DFT results

Formula	Symmetry	lab value	Method	Remark	Result
YIG (yttrium iron garnet)	-	a = 12.376 Å (garnet, 0 K)	PBE+D3	-	unit-cell parameter a 12.343 Å
CsSc(SeO3)2	Pnma	volume 17.12 Å³/atom (298 K, diffraction)	revTPSS	-	volume 18 Å³/atom
CdSc2S4 (cadmium scandium sulfide)	No. 227	optical gap 2.3 eV (spinel, optical absorption)	revTPSS	-	theoretical band gap 1.1 eV
beta-tripotassium hexafluoroaluminate	-	-	HSE06+D3	-	theoretical minimum direct energy gap 9.03 eV
CuSiO3·H2O	R-3	-	BEEF-vdW	-	spin moment per Cu atom 0.62 μ_B
chalcopyrite cadmium silicon diarsenide	No. 122	formation enthalpy -0.193 eV/atom	revPBE+D3	-	heat of formation 0.0 eV/atom
chalcopyrite cadmium silicon diphosphide	-	-	r2SCANh	the highest of several in any direction	zone-center LO phonon frequency 513 1/cm
ErPO4	I41/amd	formation enthalpy -1985 kJ/mol (powder, 298 K, oxide-melt drop solution calorimetry)	r2SCANh	-	heat of formation -3.4 eV/atom
spinel cadmium selenochromite	No. 227	band gap 1.3 eV (300 K)	DFT-HSE06	-	theoretical minimum direct energy gap 1.63 eV
alpha-Ti	P63/mmc	C33 183 GPa (hcp, single crystal, 298 K), C44 47 GPa (hexagonal, single crystal, 298 K), C66 35.2 GPa (hexagonal, single crystal, 298 K)	revPBE	-	elastic constant C33 182 GPa; elastic constant C44 45.1 GPa; elastic constant C66 47.4 GPa
hexagonal Ce3Al	-	formation enthalpy -0.239 eV/atom (298 K)	SCAN	-	heat of formation -0.2 eV/atom
Li2PbGeS4	No. 121	-	LAK	-	theoretical minimum direct energy gap 2.90 eV